DFT results

Compound  Symmetry  System  experiment  Method  Remark  Result
ordered PbS0.5Se0.5  No. 166  (11-20)-oriented surface, 6.5 Å film  -  DFT (PBE)  -  work function 4.3 eV
ZrTiO4  P21  (001) surface, 10.3 Å film  bulk ZrTiO4 (alloy, Pbcn): band gap = 3.65 eV (diffuse reflectance at room temperature)  PBE+U  -  calculated smallest direct gap 2.772 eV
Cu2S  Cmcm  As substituting for S, 1 in 8  -  r2SCAN meta-GGA  -  lattice constant a 3.880 Å; lattice constant b 7.017 Å; lattice constant c 7.198 Å; mean distance from the doped site to its 5 nearest neighbours 2.318 Å; change in volume per atom 0.702 %
RuRh  No. 5  (100)-oriented surface, 5.7 Å film  -  r2SCAN meta-GGA  -  work function 4.7 eV
ScAlMgO4  No. 160  -  -  DFT (PBEsol)  -  electron effective mass 0.43 m_e
wolframite-type MgWO4  P2/c  (001) surface, 5.0 Å film  -  PET-OMAD-S (machine-learned potential)  -  surface energy 0.9 J/m2
TiGaSb  No. 43  (100)-oriented surface, 6.6 Å film  -  rev-vdW-DF2  -  work function 4.3 eV
MnFeGe4  No. 97  (100)-oriented surface, 11.9 Å film  -  DFT (PBE)  -  mean distance to the nearest neighbour 2.446 Å; distance between the film's outermost nuclei 11.01 Å; shortest distance between two atoms 2.367 Å
α-mercury diiodide  -  2D sheet, 2 layers  -  PBE+D3(BJ)  -  electron affinity 4.6 eV
BeGa2O4  P21/m  -  -  DFT (PBE)  -  formation energy -2.1 eV/atom
TiCoNi2Si2  No. 26  -  -  DFT-LDA  doubtful: the average over energy may be far from the value at the Fermi level itself, and can even change the other way  density of states within about 0.4 eV of the Fermi level 0.783 states/eV per atom
HfTaNbC3  No. 44  (010)-oriented surface, 9.0 Å film  -  r2SCAN+SOC  -  work function 3.4 eV
gamma-copper monochloride  -  (110)-oriented surface, 9.6 Å film  -  DFT (PBE)  doubtful: the cells may differ in a second way, such as a distortion that only some of them made, so their differences needn't come from the stated change  ionization potential 5.2 eV
anhydrous lithium hydroxide  No. 129  Mn-on-Li substitution (MnLi), 1 in 16  -  vdW-DF-cx  -  net spin moment of the cell 4 μB; largest spin moment on one atom 3.901 μB
TiPtSe2Te2  -  Cl-on-Te substitution (ClTe) (next to 3 Ti) in a sheet, 1 in 8  -  r2SCAN meta-GGA  doubtful  work function 5.1 eV
MoSSe  No. 187  neutral S-site vacancy (VS), 24-atom cell, from the pure elements  -  PET-MAD-S 1.6+D3(BJ) (machine-learned potential)  -  formation energy 3.3 eV
zinc-blende cadmium(II) telluride  No. 216  (110)-oriented surface, 13.9 Å film  ionisation energy = 5.78 eV ((110) face, photothreshold)  revPBE  -  ionization potential 5.1 eV
Ti3Al5  No. 47  neutral Ti-on-Al antisite (TiAl) (site 2 of 4), 32-atom cell, Ti-rich  -  DFT (PBE)  doubtful: it includes the strain energy of another functional's geometry  formation energy 0.2 eV
B2 CoAl  Pm-3m  (110) surface, 16.2 Å film  -  RPBE  -  work function 4.8 eV
InGa2AlS6  R3  neutral In-on-Ga antisite (site 1 of 2), 30-atom cell, from the pure elements  -  DFT-LDA  -  formation energy 0.2 eV
Ag3Cu3Sn2  No. 6  Cd-on-Ag substitution (CdAg) (site 1 of 3), 16.7% Cd  -  DFT (PBEsol)  -  lattice constant a 4.928 Å; lattice constant b 4.398 Å; lattice constant c 6.087 Å; mean distance from the doped site to its 12 nearest neighbours 2.955 Å; change in volume per atom 2.314 %
SbNi2AlO6  No. 146  Zn-on-Al substitution (ZnAl), 1 in 4  -  DFT (PBE)  -  substitution energy 4.3 eV
In2AlP2Sb  No. 44  (010)-oriented surface, 10.7 Å film  -  r2SCAN+D4  -  electron affinity 4.1 eV
CsCl-type ruthenium monosilicide  -  neutral Ru-site vacancy (VRu), 32-atom cell  -  WC  -  density of states within about 0.4 eV of the Fermi level 0.213 states/eV per atom